r²SCAN+rVV10 predicts that ordered TiS0.5Te1.5 (Pm) has a cell volume per atom of 25.9 Å^3/atom. PET-OMat-S (machine-learned potential) gives RuFe3Al4 (P4/mmm) a cell volume per atom of 12.4 Å^3/atom. GGA-PBEsol predicts that Pb7SSe5Te (R3m) (-1.5% uniaxial strain along [0001]) has a cell volume per atom of 28.5 Å^3/atom. rev-vdW-DF2 predicts that Sn2AlTaO6 (R-3) has a cell volume per atom of 15.7 Å^3/atom. GGA-PBEsol predicts that Mn2Zr2CSi2 (I4/mmm) has a cell volume per atom of 13.6 Å^3/atom. CHGNet 0.3.0 (machine-learned potential) predicts that Ru3Ni (Pmm2) (-1.5% biaxial strain in the (001) plane) has a cell volume per atom of 13.2 Å^3/atom. rVV10 gives ordered In2.5Al0.5P2Bi (P3m1) a cell volume per atom of 29.8 Å^3/atom. r²SCAN+D3(BJ) predicts that tetradymite Bi2Te2S has a cell volume per atom of 31.8 Å^3/atom. When it is measured, the volume is 32.29 Å³/atom (diffraction). HSE06+D3 predicts that InGeTe3 (R-3) (-1.5% biaxial strain in the (0001) plane) has a cell volume per atom of 31.4 Å^3/atom. SevenNet-l3i5 (machine-learned potential) predicts that Sc5Co4Ga (P4/mmm) has a cell volume per atom of 16.1 Å^3/atom. HSE predicts that MgCd2Zn3S6 (P3m1) (P3m1 order with 29% unlike pairs) has a cell volume per atom of 22.2 Å^3/atom. r²SCAN+D3(BJ) gives C6H6BFO2 (P21/c) (-1% biaxial strain in the (010) plane) a cell volume per atom of 9.1 Å^3/atom. In the lab, unstrained C6H6BFO2 (P21/c) shows a volume of 10.13 Å³/atom (294 K, diffraction).